Calculated properties

In the lab, undoped CrO3 (Ama2) shows an optical gap of 2.0 eV (crystalline). r2SCAN0 gives a molybdenum-for-chromium substitution (Mo_Cr) in CrO₃ (space group Ama2) (site fraction 1/8) a calculated largest gap near E_F of 4.244 eV and a calculated HOMO-LUMO gap of 4.244 eV.
BLYP predicts that a tungsten-for-titanium substitution (W_Ti) (site 2 of 2) in HfTi₂VO₈ (space group Pm) (site fraction 1/4) (remark: doubtful: the moment doesn't fit the electron count, so bands are partly filled on this k-mesh) has a calculated largest gap near E_F of 2.489 eV and a calculated HOMO-LUMO gap of 0.000 eV.
HSE06@PBE gives ordered Ge₀.₇₅Si₀.₂₅O₂ (space group P2/m) a calculated largest gap near E_F of 4.318 eV and a calculated HOMO-LUMO gap of 4.318 eV.
As measured, undoped BiSCl (SbSI type, Pnma) has a band gap of 1.89 eV. PBE0 gives a neutral sulfur interstitial (Sᵢ) in demicheleite-(Cl) (BiSCl) (24 atoms per supercell) a calculated largest gap near E_F of 2.683 eV and a calculated HOMO-LUMO gap of 2.683 eV.
RPBE+D3 predicts that I substituting for Se (next to 1 Bi and 2 Sb) in a sheet of BiSbSe2Te (1 in 8) has a calculated largest gap near E_F of 0.880 eV and a calculated HOMO-LUMO gap of 0.000 eV.
HSE06 gives Ge₂SiN₄ (space group I-42d) a calculated largest gap near E_F of 4.220 eV and a calculated HOMO-LUMO gap of 4.220 eV.
r²SCAN predicts that Ga2AlSb3 (space group P3m1) has a calculated largest gap near E_F of 0.434 eV and a calculated HOMO-LUMO gap of 0.434 eV.
In the lab, undoped SnO2 (P42/mnm) shows a band gap of 3.6 eV (bulk). HSE06@PBE predicts that a neutral vacant tin site (Va_Sn) in SnO₂ (space group I-42d) (24 atoms per supercell) has a calculated largest gap near E_F of 2.482 eV, a calculated HOMO-LUMO gap of 2.482 eV, a net spin magnetization integrated over the cell of 4 μB and a highest spin moment of any atom of 0.603 μB.
LDA gives a neutral vacant zinc site (Va_Zn) (next to 4 Te) in ordered ZnSe₀.₂₅Te₀.₇₅ (space group P-4m2) (32 atoms per supercell) a calculated largest gap near E_F of 1.112 eV and a calculated HOMO-LUMO gap of 0.000 eV.
HSE06@PBE predicts that Mg₃SSe₂ (space group I-4m2) has a calculated largest gap near E_F of 3.737 eV and a calculated HOMO-LUMO gap of 3.737 eV.
PBE0@PBE gives ZrSn₃S₈ (space group R-3m) a calculated largest gap near E_F of 2.275 eV and a calculated HOMO-LUMO gap of 2.275 eV.
PBE+D3(BJ) gives a carbon-for-nitrogen substitution (C_N) (site 2 of 2) in NaAgN₂O₄ (space group Cm) (with 25% carbon) a calculated largest gap near E_F of 0.839 eV and a calculated HOMO-LUMO gap of 0.625 eV.
HSE06@PBE predicts that cristobalite-type BPO4 (space group I-4) has a calculated largest gap near E_F of 9.573 eV and a calculated HOMO-LUMO gap of 9.573 eV.
In experiments on undoped Cu2O (Pn-3m), the band gap is 2.0 eV (bulk). PBEsol gives a neutral vacant copper site (Va_Cu) (4-fold site) in Cu₂O (space group R-3m) (24 atoms per supercell) a calculated largest gap near E_F of 1.204 eV and a calculated HOMO-LUMO gap of 0.000 eV.
Measurements on undoped ZrTiO4 (alloy, Pbcn) find a band gap of 3.65 eV (diffuse reflectance at room temperature). PBEsol gives a neutral O vacancy (site 3 of 4) in ZrTiO4 (space group P21/m) (24-atom cell) a calculated largest gap near E_F of 2.860 eV and a calculated HOMO-LUMO gap of 0.658 eV.
SCAN gives In substituting for Pb (site 3 of 4) in Pb2ZnO3 (space group P4mm) (25% In) a calculated largest gap near E_F of 0.598 eV and a calculated HOMO-LUMO gap of 0.000 eV.
r2SCAN+D3(BJ) gives ordered In₀.₇₅Ga₀.₂₅Se₀.₅S₀.₅ (space group R3m) ((0001) biaxial strain ε_∥ = +2.4%, ordered-cell indexing) a calculated largest gap near E_F of 0.421 eV and a calculated HOMO-LUMO gap of 0.421 eV.
r2SCAN+rVV10 gives neutral oxygen at an interstitial site (Oᵢ) in GeSi₅ (space group Cm) (36 atoms per supercell) a calculated largest gap near E_F of 0.585 eV and a calculated HOMO-LUMO gap of 0.585 eV.
HSEsol predicts that Pb₄SnSe₅ (space group C2/m) has a calculated largest gap near E_F of 0.357 eV and a calculated HOMO-LUMO gap of 0.357 eV.
When undoped CaTe (Fm-3m) is measured, the optical gap is 4.1 eV. revPBE+D3(BJ) predicts that a sulfur-for-tellurium substitution (S_Te) in rocksalt CaTe (site fraction 1/16) has a calculated largest gap near E_F of 1.498 eV and a calculated HOMO-LUMO gap of 1.498 eV.
r2SCAN+D3(BJ) gives a neutral vacant gallium site (Va_Ga) in Mg₃GaAlO₆ (space group R3m) (44 atoms per supercell) a calculated largest gap near E_F of 3.188 eV and a calculated HOMO-LUMO gap of 0.000 eV.
TASK predicts that GeSSe (space group Cc) has a calculated largest gap near E_F of 2.762 eV and a calculated HOMO-LUMO gap of 2.762 eV.
HSE06 gives a cadmium-for-gallium substitution (Cd_Ga) in YScGaN₃ (space group P3m1) (site fraction 1/4) a calculated largest gap near E_F of 1.712 eV and a calculated HOMO-LUMO gap of 0.000 eV.
Experiment gives undoped Ta2O5 (phase not stated) a band gap of 4.0 eV (approximate). B3LYP+D3(BJ)-ATM gives a nitrogen-for-oxygen substitution (N_O) (site 3 of 3) in Ta₂O₅ (space group Cmmm) (doped with 10% nitrogen and biaxially strained by +0.8% in the (001) plane) (remark: doubtful) a calculated largest gap near E_F of 2.822 eV.
PBE0@PBE predicts that ordered Hg₀.₂Zn₀.₈Te (space group Cm) has a calculated largest gap near E_F of 1.742 eV and a calculated HOMO-LUMO gap of 1.742 eV.
PBE0@PBE gives ordered AlSe₀.₇₅S₀.₂₅ (space group Cm) a calculated largest gap near E_F of 2.605 eV and a calculated HOMO-LUMO gap of 2.605 eV.
r²SCAN predicts that a sulfur-for-nitrogen substitution (S_N) (next to 4 Y) in GaY₂N₃ (space group P3m1) (site fraction 1/12) has a calculated largest gap near E_F of 0.777 eV and a calculated HOMO-LUMO gap of 0.000 eV.
Experiment gives Ge0.2Si0.8 (alloy, amorphous) an optical gap of 1.62 eV (film, hydrogenated (a-Si1-xGex:H), glow discharge). PBE predicts that an indium-for-germanium substitution (In_Ge) in ordered Ge₀.₂Si₀.₈ (space group Imma) (site fraction 1/6) has a calculated largest gap near E_F of 0.301 eV and a calculated HOMO-LUMO gap of 0.000 eV.
PBE0 gives a neutral vacant hafnium site (Va_Hf) (site 2 of 2) in ordered Hf₀.₇₅Zr₀.₂₅O₂ (space group I-42m) (48 atoms per supercell) a calculated largest gap near E_F of 3.203 eV, a calculated HOMO-LUMO gap of 2.948 eV, a net spin magnetization integrated over the cell of 4 μB and a highest spin moment of any atom of 0.790 μB.
Experimentally, undoped GaZnInO4 (R-3m) has a band gap of 3.27 eV (powder, optical gap). HSE06 gives a nitrogen-for-oxygen substitution (N_O) (next to 1 Ga and 3 In) in GaZnInO₄ (space group R3m) (site fraction 1/16) a calculated largest gap near E_F of 1.836 eV, a calculated HOMO-LUMO gap of 0.000 eV, a net spin magnetization integrated over the cell of 1 μB and a highest spin moment of any atom of 0.562 μB.
As measured, undoped GaP (zincblende, F-43m) has a band gap of 2.27 eV (300 K). HSE06 predicts that a neutral phosphorus interstitial (Pᵢ) in GaP (space group C2/m) ((11-20)-oriented, in-plane biaxial strain of -1%, supercell size 36 atoms) has a calculated largest gap near E_F of 0.371 eV and a calculated HOMO-LUMO gap of 0.000 eV.
r2SCAN+D3(BJ) gives an iodine-for-selenium substitution (I_Se) (site 4 of 7) in ordered SnS₀.₂₅Se₁.₇₅ (space group Pm) (site fraction 1/14) a calculated largest gap near E_F of 0.886 eV and a calculated HOMO-LUMO gap of 0.000 eV.